Simulation summary

Formula; Space group; System; Method; Remark; Result; experiment
HfSe2; -; Br substituting for Se in a sheet, 12.5% Br; PBEsol; -; "distance between the outermost atomic planes 3.313 angstrom; average distance from the impurity site to the 3 nearest atoms 2.769 angstrom; per-atom area change ΔA/A_0 -1.507 %"; -
tetragonal N4Na2PSb; I-4, #82; -; PET-MAD-S 1.6 (machine-learned potential); -; "transverse elastic wave velocity in the polycrystal 3.607 km s⁻¹; Debye temperature derived from elastic moduli 506.8 K"; -
monoclinic MgPb2Se3Sn2Te2; Cm, #8; -; PBE; -; "average distance from Pb to its 6 nearest neighbors 3.161 angstrom; average distance from Sn to its 6 nearest neighbors 3.121 angstrom"; -
trigonal GeSe6Sn2; P-31m, #162; free-standing 2D crystal, 1L nanosheet; HSE06@PBE; -; EA 5.24 eV; -
AlInN2; -; film with its surfaces parallel to the (11-20) planes, approximately 8 Å thick, indexed in the ordered unit cell, with Y on the outermost In sites; PBEsol; -; ionization potential 3.68 eV; -
Hf2Si2SeS; P4mm; Te substituting for S, 1 in 4; PBE; -; ΔE_sub 1.51 eV; -
monoclinic AlAs3Ga3P; Cm, #8; -; r2SCAN; -; atomic volume 22.1 Å³/atom; -
hexagonal GaInSe2; P-6m2, #187; -; PBE+D3(BJ); -; "a-axis length 3.897 angstrom; length of lattice vector c 16.36 angstrom"; -
wurtzite InSb; -; (11-20) surface, 9.4 Å thick film; PBE; -; surface energy γ 0.30 J/m2; -
Hf2ZrNbTi4Si8; Pmm2; -; PET-OMat-S (machine-learned potential); -; atomic volume 16.1 Å³/atom; -
orthorhombic LaMnSi2; Cmcm, #63; -; PBEsol; -; "a-axis length 4.107 angstrom; b 17.52 angstrom; length of lattice vector c 3.992 angstrom; ρ 5.782 g/cm3; avg. NN distance r_NN 2.538 angstrom; shortest interatomic distance 2.342 angstrom"; a = 4.191, b = 17.68, c = 4.073 Å (powder X-ray diffraction, on the paper's own axes)
trigonal Cd3S8Zn5; P3m1, #156; Cl_{S} center (site 4 of 8), 4.17% Cl-doped; r2SCAN; doubtful: the moment doesn't fit the electron count, so bands are partly filled on this k-mesh; "M_tot per cell 0.555 Bohr magnetons; max. atomic spin moment m_s 0.042 Bohr magnetons"; -